beta-U2N3: calculated and measured properties

### Volume
| source | value | notes |
|---|---|---|
| PET-OMat-S (machine-learned potential) | 13.59 Å³/atom | calculated |
| OFR2 | 13.35 Å³/atom | calculated |
| LDA | 12.89 Å³/atom | calculated |
| rVV10 | 14.08 Å³/atom | calculated |
| SevenNet-l3i5 (machine-learned potential) | 13.62 Å³/atom | calculated |
| r²SCAN | 13.72 Å³/atom | calculated |
| PBEsol | 13.15 Å³/atom | calculated |
| lab | 13.82 Å³/atom | diffraction |

### Density
| source | value | notes |
|---|---|---|
| PBEsol | 13.09 g/cm³ | calculated |
| r²SCAN | 12.54 g/cm³ | calculated |
| lab | 12.46 g/cm³ | β, La2O3 type, X-ray density |
| lab | 12.24 g/cm³ | β, hexagonal, theoretical (full) density |
| lab | 12.45 g/cm³ | β, hexagonal |

### Lattice constant c
| source | value | notes |
|---|---|---|
| PBEsol | 5.668 Å | calculated |
| lab | 5.83 Å | hexagonal |